Computed values

[DFT-PBE] 2H-SiC (P63mc), (0001) in-plane biaxial strain of +1%: average volume per atom = 11 Å^3/atom; vs lab value: unstrained SiC (P63mc): volume 10.34 Å³/atom (diffraction)
[PET-OMat-S (machine-learned potential)] Ag3 Sn2 Zr3 (P4mm): average volume per atom = 21 Å^3/atom